Simulation summary

- Zr5Hf3N8 (P3m1): DFT-PBEsol elastic constant C33 557.5 GPa, elastic constant C44 129.4 GPa, Poisson's ratio (Hill average) 0.247
- Ga2In3N5 (Cm), neutral N self-interstitial, 30-atom cell: DFT-PBEsol largest shift of a host atom 0.645 Å
- Y2SbTe (R-3m): PET-OMat-S (machine-learned potential) lowest optical phonon at the zone centre (negative if imaginary) 109.9 cm⁻¹
- BiAsSe (Pnma), Sn-for-As substitution, 1 in 8: optB86b-vdW (remark: doubtful: it includes the strain energy of another functional's geometry) substitution energy 0.20 eV
- In4P3As (R3m), (11-20) surface, 8.4 Å film: PBEsol+D3(BJ) calculated band gap 1.28 eV
- Ag5PtNi3 (Imm2): DFT-PBEsol magnetic moment 0.13 μB/atom
- AuAgCaGeS4 (C2): BLYP calculated band gap 0.83 eV
- ferroelectric LiTaO3 (R3c): DFT (LDA) calculated widest gap near the Fermi level 3.580 eV, calculated gap between filled and empty levels 3.580 eV [expt.: band gap 4.53 eV (powder, diffuse reflectance)]
- Nb5Se4 (I4/m), W substituting for Nb (12-fold site), 1 in 15: MS1 (remark: doubtful: it includes the strain energy of another functional's geometry) substitution energy 1.26 eV
- FrAg3S2 (P-3m1): PBE0 median energy of the optical transitions 6.665 eV
- ZnAg2GeS4 (0 1 0) surface (Pmn21), 13.9 Å film: vdW-DF2 calculated smallest direct gap 1.070 eV [expt.: bulk ZnAg2GeS4 (tetragonal, I-42m): band gap 2.5 eV]
- AlGa2N2As (P3m1), Cd-for-Al substitution (3-fold site), 1 in 6: vdW-DF2 (remark: doubtful: it includes the strain energy of another functional's geometry) substitution energy 0.81 eV
- TaMo7N8 (Cm), C substituting for N (site 5 of 6), 1 in 16: DFT-HSE06 (remark: doubtful: the cell isn't fully relaxed) density of states within about 0.4 eV of the Fermi level 0.284 states/eV per atom
- GaCoFe4 (P4/mmm): N12 calculated band gap 0.00 eV
- InZnBa (C2/m), neutral In self-interstitial, 24-atom cell, from the pure elements: SG4 (remark: doubtful: it includes the strain energy of another functional's geometry) formation energy -0.14 eV
- PtIr3Ca2Si4 (C222), Al-for-Si substitution (site 2 of 3), 1 in 12: DFT-PBEsol density of states within about 0.4 eV of the Fermi level 0.459 states/eV per atom
- Tb2O2Te (1 0 1) surface (I4/mmm), 3.7 Å film: HSE03 largest spin moment on one atom 5.845 μB
- Ti2CoSe4, (110)-cut slab, about 10 Å thick: optPBE-vdW magnetic moment 0.12 μB/atom
- Pb2CaBr6, S-for-Br substitution (next to 3 Pb) in a sheet, 1 in 18: DFT-HSE06 lattice constant a 4.393 Å, lattice constant b 22.77 Å, height between the outermost atoms 3.381 Å, mean distance from the doped site to its 3 nearest neighbours 2.787 Å, change in area per atom -1.444 %
- InFeMn7Nb3 (P3m1): DFT-HSE06 density of states within about 0.4 eV of the Fermi level 0.722 states/eV per atom
- NbAlPb2O6 (Fm-3m): DD-RSH-CAM calculated widest gap near the Fermi level 4.146 eV, calculated gap between filled and empty levels 4.146 eV
- Mo3Al8 (C2/m), (100) surface, 4.5 Å film: DFT-r2SCAN surface energy 2.25 J/m2
- PdNF (P-1), neutral Pd vacancy, 36-atom cell: DFT-PBEsol mean outward shift of the defect site's first shell of neighbours 0.244 Å, largest shift of a host atom 0.792 Å
- VCs2Cl4Br2 (I4/mmm): DFT (LDA) (remark: doubtful: it includes the strain energy of another functional's geometry) formation energy -1.72 eV/atom
- Sr3Fe2CoO9 (P-3m1), Ta substituting for Sr (site 1 of 2), 1 in 9: DFT-r2SCAN (remark: doubtful) density of states within about 0.4 eV of the Fermi level 0.256 states/eV per atom
- GaHgZnV (Pmmm): DFT-PBEsol density of states within about 0.4 eV of the Fermi level 0.636 states/eV per atom, shear modulus (Hill average) 59.66 GPa, Young's modulus (Hill average) 154.9 GPa, energy of mixing from VZn2Ga and VHg2Ga in the P4/mmm structure 16.51 meV/atom, Poisson's ratio (Hill average) 0.298, longitudinal speed of sound in a polycrystal 4.457 km/s
- MoGe2O6 (0 0 1) surface (C2/c), 7.9 Å film: DFT-r2SCAN surface energy 0.75 J/m2
- CuRh3Y2 (R-3m): MACE-MPA-0 (machine-learned potential) formation energy -0.64 eV/atom
- ZrScN2 (R-3m): PET-OMAD-S (machine-learned potential) volume 11.4 Å³/atom
- Hf5Si3 (P63/mcm): DFT-PBEsol density of states within about 0.4 eV of the Fermi level 0.482 states/eV per atom
- InCaB2O6 (R-3), Zn-for-In substitution, 1 in 4: DFT-PBEsol substitution energy 2.58 eV
- hcp Co (P63/mmc), substitutional Na, 1 in 36: DFT-r2SCAN substitution energy 3.36 eV